## CaRuGa2 [R-3m], (11-20) surface, 8.4 Å film
r²SCAN results
density of states within about 0.2 eV of the Fermi level: 0.555 states/eV per atom

## FeSi-type ruthenium monosilicide
GGA-PBEsol results
volume: 13 Å³ per atom

## half-Heusler SnPtSc
GGA-PBEsol results
volume: 21 Å³ per atom
measured: SnPtSc (P-62c): volume 19.13 Å³/atom (diffraction)

## RbCsTeF6 [P3], neutral Li_i defect, 27 atoms per supercell
mBEEF results
net spin moment of the cell: 1 μB
largest spin moment on one atom: 0.420 μB

## Ir3Ti2Ca [P4/mmm], neutral V_Ca defect, 54-atom host supercell, chemical potentials taken from the elemental phases
GGA-PBEsol results
remark: doubtful
formation energy: 2.1 eV

## HfBa2S2Se2 [I4/mmm], (100) surface plane, 12.3-Å-thick slab
r²SCAN results
calculated smallest direct gap: 1.282 eV

## Ti4MgN5 [Immm], (001) surface plane, 14.9-Å-thick slab
HISS results
remark: doubtful: it includes the strain energy of another functional's geometry
surface energy: 3.3 J/m²

## Cu2NiSr [R-3m], (10-10) surface plane, 3.6-Å-thick slab
WC results
work function: 3.6 eV

## K2SiAs2 [Ibam]
MACE-MPA-0+D3(BJ) (machine-learned potential) results
bulk modulus: 33 GPa

## VMoTe4 [P-3m1], In_V defect, 1-in-6 replacement
rVV10 results
remark: doubtful: the moment doesn't fit the electron count, so bands are partly filled on this k-mesh
net spin moment of the cell: 5.572 μB
largest spin moment on one atom: 1.189 μB

## LiNbO3-type ZnSnO3 [R3c]
GGA-PBEsol results
formation energy: -1.6 eV per atom

## Ag2Ba [Cmmm], Li_Ag defect, 1-in-16 replacement
GGA-PBEsol results
lattice constant a: 4.787 Å
lattice constant b: 8.298 Å
lattice constant c: 4.296 Å
mean distance from the doped site to its 3 nearest neighbours: 2.714 Å
change in volume per atom: 0.384 %

## SnCd3Te4 [Pm-3m]
r²SCAN results
density: 6.927 g/cm³
mean distance to the nearest neighbour: 3.071 Å
lattice constant a: 6.141 Å
mean distance from Sn to its 6 nearest neighbours: 3.071 Å
mean distance from Cd to its 6 nearest neighbours: 3.071 Å

## Ti5Si3 [P63/mcm], C substituting for Si, 1 in 12
HISS results
density of states within about 0.4 eV of the Fermi level: 0.392 states/eV per atom

## LaPtGe3 [I4mm], (100) surface, 4.5 Å film
r2SCAN+SOC results
surface energy: 0.8 J/m²

## CaIrSn, (100) film, about 11 Å thick (on the ordered crystal's own axes), with La for the outermost Ca
GGA-PBEsol results
work function: 3.2 eV

## ZrHf4C2N3 [C2/m], (100) surface plane, 4.7-Å-thick slab
r²SCAN results
mean distance to the nearest neighbour: 2.064 Å
distance between the film's outermost nuclei: 3.350 Å
shortest distance between two atoms: 2.001 Å

## VW3N4 [Pmm2]
TASK results
density of states within about 0.4 eV of the Fermi level: 0.489 states/eV per atom

## Bi4Se3S5 [Cm]
PET-OMAD-S+D3(BJ) (machine-learned potential) results
formation energy: -0.4 eV per atom

## InPd8, (110) surface slab, ~12 Å slab cut parallel to {100} of the cubic parent structure, with Ni occupying the outermost Pd sites
HSE results
remark: doubtful: the run may have ended in a false, metastable or unconverged electronic or spin state
work function: 3.9 eV

## IGZO (InGaZnO4) [R3m], Fe_Ga defect, 1-in-7 replacement
r2SCAN0 results
calculated widest gap near the Fermi level: 4.075 eV
calculated gap between filled and empty levels: 4.075 eV
net spin moment of the cell: 5 μB
largest spin moment on one atom: 4.154 μB
measured: undoped InGaZnO4 (phase not stated): band gap 3.4 eV

## Ni2Mo3O8 [P63mc]
HSE results
lattice constant a: 5.708 Å
lattice constant c: 9.959 Å
measured: a = 5.757, c = 9.88 Å (300 K, powder diffraction)

## AgCa2O6I [R3], neutral Li_i defect, 30 atoms per supercell
GGA-PBEsol results
largest shift of a host atom: 0.548 Å

## In3Pt12Zr [P4/mmm], Cd_In defect (site 2 of 2), 1-in-6 replacement
SOGGA results
density of states within about 0.4 eV of the Fermi level: 0.595 states/eV per atom

## YSeF [P4/nmm], (100) surface, 11.5 Å film
r²SCAN results
ionization potential: 5.5 eV

## CrB-type nickel monoboride, F_B defect, 1-in-12 replacement
PBEsol+DMFT results
largest lasting moment of a d shell in the paramagnet: 0.062 μB
largest instantaneous moment of a d shell: 1.069 μB

## RuCo2Al3 [P4/mmm], neutral Ru vacancy, 24-atom cell, from the pure elements
vdW-DF-cx results
remark: doubtful: it includes the strain energy of another functional's geometry
formation energy: 1.3 eV

## Au5Ta [C2/m], (100) surface plane, 11.9-Å-thick slab
r2SCAN+SOC results
work function: 4.5 eV

## Sn2Si4CGe5 [R3], Sb_Sn defect (next to 4 Ge), dopant: Sb, 25%
r2SCAN+SOC results
density of states within about 0.4 eV of the Fermi level: 0.234 states/eV per atom

## ZnAu11Ba [P-1]
HSE results
density of states within about 0.4 eV of the Fermi level: 0.240 states/eV per atom

## Mg3Ag2Y2 [C2/m]
PET-MAD-S 1.6 (machine-learned potential) results
bulk modulus: 52 GPa

## CuHfGe2 [P4/nmm], (101) surface plane, 3.5-Å-thick slab
HSE results
work function: 4.4 eV